| Crystal | Space group | experiment | Functional | Cell volume per atom [Å³/atom] |
|---|---|---|---|---|
| monoclinic ScCuO<sub>2</sub> | C2/m | ScCuO2 (P63/mmc): volume 12.78 Å³/atom (200 K, diffraction) | DFT (LDA) | 12 |
| monoclinic Sn<sub>4</sub>S<sub>5</sub>TeSe<sub>2</sub> | Cm | - | DFT-r2SCAN | 26 |
| orthorhombic SrCa | Pmma | - | DFT (LDA) | 42 |
| orthorhombic BaSrZr<sub>2</sub>O<sub>6</sub> | Amm2 | - | DFT-PBE | 15 |
| tetragonal ZnHgS<sub>2</sub> | P-4m2 | - | DFT-PBEsol | 22 |
| monoclinic SnSi<sub>7</sub>Ge<sub>3</sub>C<sub>5</sub> | Cm | - | DFT-PBE | 15 |
| cubic Si<sub>7</sub>Ge | P-43m | - | DFT (LDA) | 20 |
| orthorhombic tridymite (silica) | C222<sub>1</sub> | volume 15.08 Å³/atom (diffraction) | DFT-PBEsol | 15 |
| Cs2InAlBr2Cl4 | I4/mmm | - | DFT-PBEsol | 31 |
| AgCuNi₄Te₈ | F4̄3m | - | MACE-MPA-0 (machine-learned potential) | 24 |
| tetragonal lithium aluminate | P4<sub>1</sub>2<sub>1</sub>2 | volume 10.52 Å³/atom (diffraction) | SevenNet-l3i5+D3(BJ) (machine-learned potential) | 10 |
| zinc-blende indium phosphide | F-43m | volume 25.27 Å³/atom (diffraction) | DFT-PBEsol | 25 |
| AuFeTe2 | P-3m1 | - | PET-OMat-S (machine-learned potential) | 21 |
| InGaAlBP4 | Cm | - | DFT-PBEsol | 19 |
| Sr6GaBiO2 | P4/mmm | - | SevenNet-l3i5 (machine-learned potential) | 28 |
| trigonal Zn<sub>2</sub>SeTe | P3m1 | - | DFT (LDA) | 24 |
| tetradymite-type Sb<sub>2</sub>SeTe<sub>2</sub> | R-3m | volume 30.32 Å³/atom (302 K, diffraction) | PET-OMat-S+D3(BJ) (machine-learned potential) | 30 |
| rhombohedral MgZnO<sub>2</sub> | R-3m | - | SevenNet-l3i5+D3(BJ) (machine-learned potential) | 10 |
| monoclinic zirconium titanate | Pc | - | DFT-PBE | 11 |
| monoclinic LuAl<sub>2</sub>GaO<sub>6</sub> | Cm | - | DFT-PBE | 11 |
| SnGeSi4 | Imm2 | - | DFT-PBEsol | 23 |
| monoclinic SrCaNi<sub>4</sub>As<sub>4</sub> | C2/m | - | MACE-MPA-0 (machine-learned potential) | 17 |
| trigonal Hf<sub>2</sub>N<sub>2</sub>Se | P-3m1 | - | DFT-r2SCAN | 15 |
| monoclinic Sc<sub>3</sub>InGaN<sub>5</sub> | Cm | - | SevenNet-0 (machine-learned potential) | 12 |